First-principles data

Neutral Si_Ge in GeSi2N4 (space group P2_1/m, No. 11) (28-atom supercell, elemental reference states) was studied in GGA-PBE (remark: doubtful: it includes the strain energy of another functional's geometry), where its formation enthalpy equals -2.64 eV.
SrSe2 (space group I4/mcm, No. 140) was studied in HSE, where its computed widest band gap in the vicinity of the Fermi level equals 1.418 eV and its computed HOMO-LUMO gap equals 1.418 eV.
The (100) surface of CsO3Cl (space group Pmn2_1, No. 31) (6.6 Å thick film) was studied in MACE-MPA-0 (machine-learned potential), where its surface energy γ equals 0.20 J/m^2.
Within PBE+D4, a neutral H interstitial in Se (space group P3121) (27-atom cell, from the pure elements) (remark: doubtful: it includes the strain energy of another functional's geometry) is found to have a formation enthalpy of 0.81 eV.
Al4As3Sb (space group R3m, No. 160) was studied in GGA-PBE, where its unit-cell parameter a equals 4.143 Å and its lattice constant c equals 40.62 Å.
Neutral V_Sn in alpha-stannous oxide (space group P4/nmm, No. 129) (supercell size: 32 atoms) was studied in PBE+D3(BJ), where its D(E) averaged from about 0.4 eV below to about 0.4 eV above EF equals 0.121 states/eV per atom.
Within r²SCAN, Si5CGe4 (space group Imm2) (remark: doubtful: it includes the strain energy of another functional's geometry) is found to have a ΔHf of 0.14 eV per atom.
The (010) surface of YScInN3 (space group Imm2) (4.7 Å film) was studied in GGA-PBEsol, where its mean nearest-neighbour distance equals 2.232 Å, its extent of the slab's atomic coordinates along the surface normal equals 2.595 Å and its shortest nearest-neighbor distance equals 2.140 Å.
alpha-cristobalite silicon dioxide (space group P4_12_12, No. 92) was studied in HSE, where its computed lowest direct band-gap energy E_dir equals 7.361 eV. Experiment gives SiO2 (P42/mnm) an optical gap of 8.75 eV (single crystal, 290 K, optical absorption threshold).
Within GGA-PBE, ZrPtSi (space group F-43m, No. 216) is found to have a ΔHf of -1.03 eV per atom.
The (001) surface of B1 magnesia (8.4 Å thick film) was studied in GGA-PBE, where its ionization potential equals 5.11 eV. As measured, MgO (Fm-3m) has an ionisation energy of 9.1 eV (UPS).
Within B3LYP, scandium aluminate (space group R3, No. 146) is found to have a computed widest band gap in the vicinity of the Fermi level of 6.644 eV and a computed HOMO-LUMO gap of 6.644 eV.
Within GGA-PBEsol, the (100) surface of Ga3PBi2 (space group Imm2) (6.4 Å film) is found to have a computed energy band gap of 0.00 eV.
The (110) surface of SnGeO4 (space group I41md) (7.0 Å film) was studied in GGA-PBE, where its ionization potential equals 8.03 eV.
Within SCAN, the (110) surface of NaLiSe (space group F-43m, No. 216) (18.4 Å thick film) (remark: doubtful: the cells may differ in a second way, such as a distortion that only some of them made, so their differences needn't come from the stated change) is found to have an ionization potential of 4.65 eV.
Within GGA-PBE, the (010) surface of TiNbSi4 (space group Amm2) (3.6 Å film) is found to have a D(E) averaged from about 0.2 eV below to about 0.2 eV above EF of 0.986 states/eV per atom.